Computed values

PBE+D3(BJ) gives Bi₄InSbTe₉ [Cm, monoclinic] (remark: doubtful: the gap is so narrow that the bands may be crossed or inverted) a theoretical smallest direct gap of 0.559 eV.
PBE gives a (001)-oriented WMo₂ surface [Fmmm, orthorhombic] (6.6 Å film) a density of states within about 0.2 eV of the Fermi level of 0.939 states/eV per atom.
r²SCAN gives SbFeO₃ [R3c, rhombohedral] a largest spin moment on one atom of 3.945 μB.
PBEsol+D3 gives NaGaF₄ [Cmcm, orthorhombic] (remark: doubtful: it includes the strain energy of another functional's geometry) an energy of formation of -2.7 eV/atom.
PBE+D3(BJ) predicts that a two-dimensional structure of SnPtS₂Se₂ [C2/m, monoclinic] (2 layers) has an ionization energy of 5.7 eV.
PBE+D3(BJ) gives a sheet of TaWS2Se2 [Cm] (2 layers) a mean distance to the nearest neighbour of 2.472 Å, a height between the outermost atoms of 9.540 Å and a mean spacing of the layers of 6.243 Å.
MACE-MPA-0 (machine-learned potential) gives cubic double perovskite strontium zinc tungstate a volume of 13 Å³/atom. In the lab, Sr2ZnWO6 (Fm-3m) shows a volume of 12.59 Å³/atom (diffraction).
PBE gives Ir₂SbAsS₂ [P2₁, monoclinic] a theoretical band gap of 1.2 eV.
PBEsol predicts that a (110)-oriented Li₂ScAg₂ surface [C2/m, monoclinic] (3.5 Å film) has a density of states within about 0.2 eV of the Fermi level of 0.778 states/eV per atom.
LDA gives CuTe₂Cl [P2₁/c, monoclinic] (remark: doubtful) a hole mass (harmonic mean over directions) of 1.379 m_e.
WC gives a (100)-oriented MgCd₂S₃ surface [Pmn2₁, orthorhombic] (4.1 Å film) an electron affinity of 3.5 eV.
PBEsol predicts that a (100)-oriented ordered PbS₀.₅Se₀.₂₅Te₀.₂₅ surface [C2/m, monoclinic] (7.0 Å film) has a theoretical smallest direct gap of 0.441 eV.
PW91 predicts that the (100) surface of BiSbSe3 [Pnma] (17.4 Å film) has an electron affinity of 4.4 eV.
PET-MAD-S 1.6+D3(BJ) (machine-learned potential) gives a two-dimensional structure of ordered In₀.₅Ga₀.₅Se₀.₅Te₀.₅ [Cm, monoclinic] (2 layers) a cleavage energy of 0.3 J/m2.
MACE-MPA-0+D3(BJ) (machine-learned potential) predicts that neutral antisite Al on the Sb sublattice in ordered AlP₀.₅Sb₀.₅ [P4̄m2, tetragonal] (32-atom cell, from the pure elements) has a defect formation energy of 1.6 eV.
WC gives the (100) surface of LiCoAs [P4/nmm] (9.4 Å film) a work function of 4.2 eV.
PBE gives YIn3N4 [Cmmm] (remark: doubtful) a shear modulus (Hill average) of 82.27 GPa, a Young's modulus (Hill average) of 209.9 GPa, a Poisson's ratio (Hill average) of 0.276, a longitudinal speed of sound in a polycrystal of 5.936 km/s, a transverse speed of sound in a polycrystal of 3.304 km/s and an elastic Debye temperature of 460.3 K.
PBEsol predicts that the (010) surface of FeSb2 [Pnnm] (12.9 Å film) (remark: doubtful) has a mean distance to the nearest neighbour of 2.496 Å, a distance between the film's outermost nuclei of 11.62 Å and a shortest distance between two atoms of 2.425 Å.
MACE-MPA-0 (machine-learned potential) gives the (110) surface of CsCl-type LiHg [Pm-3m] (6.9 Å film) a surface energy of 0.5 J/m2.
LDA predicts that a two-dimensional structure of CdI2-type platinum diselenide (3 layers) (remark: doubtful) has a density of states within about 0.2 eV of the Fermi level of 0.195 states/eV per atom.
PBE gives SnPt2Se6 [R-3] (remark: doubtful: it includes the strain energy of another functional's geometry) an energy of mixing from PtSe2 and SnSe2 in the P-3m1 structure of -19.07 meV/atom.
PBEsol gives ordered Mg₀.₅Zn₀.₅O [R3̄m, rhombohedral] an energy of formation of -2.1 eV/atom.
rev-vdW-DF2 gives a two-dimensional structure of h-gallium(II) telluride (2 layers) an electron affinity of 4.3 eV.
r²SCAN predicts that a neutral Fe-on-Pt antisite in Fe6PtNi [Fm-3m] (32-atom cell) has a density of states within about 0.4 eV of the Fermi level of 0.909 states/eV per atom, a spin polarisation near the Fermi level of -71.59 %, a net spin moment of the cell of 75.71 μB and a largest spin moment on one atom of 2.957 μB.